Crystal  Space group  System  Theory  Remark  Result  expt.
Mo2SSe3  P-6m2  -  HSE06 hybrid DFT  doubtful: it includes the strain energy of another functional's geometry  total energy with respect to the P3m1-ordered phase 2.436 meV atom⁻¹  -
Cd3S3SeZn  R3m  +0.8% biaxial strain in the (10-10) plane  Stillinger-Weber (force field)  without LO-TO splitting  ω_max(Γ) 408 cm^-1  -
BiSbSe2Te  -  sheet  PBE0@PBE  -  calculated electronic band gap 1.95 eV  -
N2NbTa  Amm2  Amm2 order with 58% unlike pairs  r2SCAN meta-GGA  -  calculated electronic band gap 0.00 eV  -
Ni (nickel)  -  -  DFT (PBE)  -  θD^el 483.2 K  Debye temperature = 375 K (fcc)
SrSi2 (strontium disilicide)  Pnma  -  PET-MAD-S 1.6 (machine-learned potential)  -  V/N 25.8 Å3/atom  SrSi2 (P4332): volume = 23.04 Å³/atom (diffraction)
CdZnGeO4  Pmma  -  DFT (PBE)  -  crystal density 6.130 g cm⁻³; ⟨dNN⟩ 1.975 angstrom; unit-cell edge length a 6.125 angstrom; cell length b 3.145 angstrom; cell parameter along the c axis 8.842 angstrom; ⟨d⟩ from the Ge site to its 6 NNs 1.991 angstrom  -
CMoV  P3m1  -1% biaxial strain in the (11-20) plane  SevenNet-l3i5 (machine-learned potential)  -  V/N 11.8 Å3/atom  -
Al2N4ScY  Pmm2  -  DFT (PBEsol)  without LO-TO splitting  ω_max(Γ) 696 cm^-1  -
Co7Fe9  Pm-3m  -2.4% uniaxial strain along [110], other dimensions held  DFT (PBE)  -  calculated electronic band gap 0.00 eV  -
Ni2PAsS2  P21  -1% biaxial strain in the (001) plane  DFT (PBE)  -  calculated electronic band gap 0.00 eV  -
Ti2Ru2AsP  P-6  -  r2SCAN+rVV10  -  density of states N(E) averaged over approximately EF ± 0.4 eV 0.583 states/eV per atom  -
IrRh  P4/mmm  -2.25% biaxial strain in the (001) plane  DFT (PBE)  -  density of states N(E) averaged over approximately EF ± 0.2 eV 1.129 states/eV per atom; mean Fermi speed 6.001 10⁵ m/s; total energy per atom referenced to zero strain 26.89 meV atom⁻¹; mean biaxial stress (tension positive) -13.76 GPa  -
LaYO3 (lanthanum yttriate)  P3m1  -  B3LYP  -  calculated minimum vertical band gap 6.381 eV  -
VCo2NiSi2  Pmn21  -  SevenNet-l3i5 (machine-learned potential)  -  ΔHf -0.54 eV/atom  -
CoGeW  P-62m  -  DFT (PBE)  -  ΔHf 0.06 eV/atom  -
Pb3S8Si  R-3m  -  PET-OMAD-S (machine-learned potential)  without LO-TO splitting  ω_max(Γ) 369 cm^-1  -
AsInPt5  P4/mmm  -  DFT (PBE)  -  density of states N(E) averaged over approximately EF ± 0.2 eV 0.183 states/eV per atom  -
CaPbF4  R-3m  -2% biaxial strain in the (0001) plane  DFT (PBEsol)  -  static relative permittivity 14.6  -
B3 aluminium phosphide  -  on the lattice of GaP  DFT (PBE)  without LO-TO splitting  ω_max(Γ) 428 cm^-1  unstrained AlP (F-43m): zone-centre TO phonon = 54.6 meV (300 K)
Ta2SSe3  R3m  +3% biaxial strain in the (0001) plane  DFT-LDA  doubtful  density of states N(E) averaged over approximately EF ± 0.4 eV 0.617 states/eV per atom  -
HfW4Zr  F-43m  -  DFT (PBE)  -  unit-cell edge length a 7.638 angstrom; crystal density 14.98 g cm⁻³; ⟨dNN⟩ 2.855 angstrom  -
Ga2STe  Fmmm  -  r2SCAN meta-GGA  -  V/N 25.5 Å3/atom  -
ScAlO3 (scandium orthoaluminate)  R3c  +3% biaxial strain in the (0001) plane  DFT (PBEsol)  -  calculated minimum vertical band gap 4.479 eV  -